First-principles data

Al2 Rh1 Ru1 (No. 123), 2 + 2 superlattice by PBE => DOS near E_F (about ±0.4 eV) 0.426 states/eV per atom
elemental bismuth (No. 194) by PBE => DOS near E_F (about ±0.4 eV) 0.650 states/eV per atom, energy relative to the R3̄m phase 142.7 meV atom⁻¹
LaRu3B2 (P6/mmm) by r²SCAN+rVV10 => DOS near E_F (about ±0.4 eV) 0.692 states/eV per atom
Ni4 Sc1 Si4 Zr1 (No. 65) by LDA => DOS near E_F (about ±0.4 eV) 0.609 states/eV per atom, mixing energy relative to ScNi₂Si₂ and ZrNi₂Si₂ in the I4/mmm structure -1.304 meV atom⁻¹
Bi1 H3 (No. 221) by MS2 => DOS near E_F (about ±0.4 eV) 0.068 states/eV per atom
CsCl-type VRu by PBE (remark: doubtful) => DOS near E_F (about ±0.4 eV) 1.459 states/eV per atom
Nb (Im-3m) by PBE => DOS near E_F (about ±0.4 eV) 1.351 states/eV per atom, direction-averaged Drude plasma frequency 9.405 eV, orientation-averaged ρλ product 3.844 10⁻¹⁶ Ω m²; vs observed: plasma energy = 7.21 eV (from infrared Drude fit, optical), product of resistivity and mean free path = 3.72 10⁻¹⁶ Ω m² (the material constant of Mayadas et al.)
auricupride (AuCu₃) by revPBE => DOS near E_F (about ±0.4 eV) 0.277 states/eV per atom
ScTiN2 (P4/mmm), 1 + 1 superlattice by PBE => DOS near E_F (about ±0.4 eV) 0.296 states/eV per atom
Bi2 La1 Sr3 (No. 71) by vdW-DF => DOS near E_F (about ±0.4 eV) 0.779 states/eV per atom
Al6 Ta1 Ti1 (No. 65) by r²SCAN+rVV10 => DOS near E_F (about ±0.4 eV) 0.287 states/eV per atom
bcc elemental sodium, started as I-43d by MS2 => DOS near E_F (about ±0.4 eV) 0.453 states/eV per atom, E − E_bcc 0.00 meV atom⁻¹
B6 Mo2 Ti1 (No. 166) by PBE => DOS near E_F (about ±0.4 eV) 0.410 states/eV per atom, G_H 184.4 GPa, isotropic Young's modulus in the Voigt–Reuss–Hill (VRH) scheme 453.7 GPa, highest zone-center phonon frequency of the computed cell 877.4 cm^-1, mixing energy relative to MoB₂ and TiB₂ in the P6/mmm structure -26.61 meV atom⁻¹, ν_VRH 0.230
B8 Hf1 Sc3 (No. 191) by PBEsol => DOS near E_F (about ±0.4 eV) 0.246 states/eV per atom, G_H 220.0 GPa, isotropic Young's modulus in the Voigt–Reuss–Hill (VRH) scheme 493.2 GPa, elastic stiffness c11 547.2 GPa, elastic stiffness c12 52.58 GPa, elastic stiffness c13 86.20 GPa
B2 RuAl (Pm-3m) by LDA => DOS near E_F (about ±0.4 eV) 0.749 states/eV per atom
Cd3 O4 Zn1 (No. 221) by LDA (remark: doubtful) => DOS near E_F (about ±0.4 eV) 0.041 states/eV per atom
A15 niobium-three-tin by r2SCAN (remark: doubtful) => DOS near E_F (about ±0.4 eV) 1.018 states/eV per atom
Ta1 V3 (No. 225) by WC => DOS near E_F (about ±0.4 eV) 1.551 states/eV per atom
Al2 Ru1 (No. 139) by LDA => DOS near E_F (about ±0.4 eV) 0.187 states/eV per atom
rocksalt lanthanum monophosphide by TPSS => DOS near E_F (about ±0.4 eV) 0.135 states/eV per atom
hcp elemental cadmium by PBE => DOS near E_F (about ±0.4 eV) 0.285 states/eV per atom
In1 Nb3 (No. 223) by PBEsol => DOS near E_F (about ±0.4 eV) 1.327 states/eV per atom, highest zone-center phonon frequency of the computed cell 199.8 cm^-1
In1 W1 (No. 221) by PBE => DOS near E_F (about ±0.4 eV) 0.921 states/eV per atom
B6 Ti2 V1 (No. 166) by LAK => DOS near E_F (about ±0.4 eV) 0.258 states/eV per atom
C2 Hf1 Ta1 (No. 123), 1 + 1 superlattice by r2SCAN => DOS near E_F (about ±0.4 eV) 0.246 states/eV per atom, G_H 217.5 GPa, isotropic Young's modulus in the Voigt–Reuss–Hill (VRH) scheme 522.2 GPa, direction-averaged Drude plasma frequency 6.712 eV, Drude plasma frequency for light polarized in the basal plane 6.562 eV, free-carrier plasma energy in the c direction 7.003 eV; vs observed: C2 Hf1 Ta1 (alloy, Fm-3m): Young's modulus = 549 GPa (95.7% dense)
collapsed tetragonal CaFe2As2 (I4/mmm) by LDA => DOS near E_F (about ±0.4 eV) 0.641 states/eV per atom
H8 Hf3 Ti1 (No. 139) by LDA => DOS near E_F (about ±0.4 eV) 0.262 states/eV per atom, mixing energy relative to TiH₂ and HfH₂ in the I4/mmm structure 6.191 meV atom⁻¹
C2 Nb1 Ti1 (No. 123), 1 + 1 superlattice by PBE => DOS near E_F (about ±0.4 eV) 0.321 states/eV per atom, direction-averaged Drude plasma frequency 5.826 eV, Drude plasma frequency for light polarized in the basal plane 5.783 eV, free-carrier plasma energy in the c direction 5.911 eV, orientation-averaged ρλ product 9.795 10⁻¹⁶ Ω m², resistivity–mean free path product in the basal plane 9.863 10⁻¹⁶ Ω m²
Ag1 Au1 (No. 123) by PBEsol => DOS near E_F (about ±0.4 eV) 0.262 states/eV per atom, G_H 35.02 GPa, isotropic Young's modulus in the Voigt–Reuss–Hill (VRH) scheme 97.35 GPa, highest zone-center phonon frequency of the computed cell 169.4 cm^-1, alloy formation energy referenced to the Fm3̄m phases of gold and silver -62.97 meV atom⁻¹, ν_VRH 0.390
Al1 In1 La6 N2 (No. 225) by rSCAN => DOS near E_F (about ±0.4 eV) 0.491 states/eV per atom
metallic silver (No. 225) by r2SCAN => DOS near E_F (about ±0.4 eV) 0.260 states/eV per atom
La3 Li1 (No. 221) by PBEsol => DOS near E_F (about ±0.4 eV) 1.456 states/eV per atom, G_H 10.30 GPa, isotropic Young's modulus in the Voigt–Reuss–Hill (VRH) scheme 27.51 GPa, highest zone-center phonon frequency of the computed cell 258.7 cm^-1, ν_VRH 0.335, longitudinal acoustic velocity (polycrystalline average) 2.715 km s⁻¹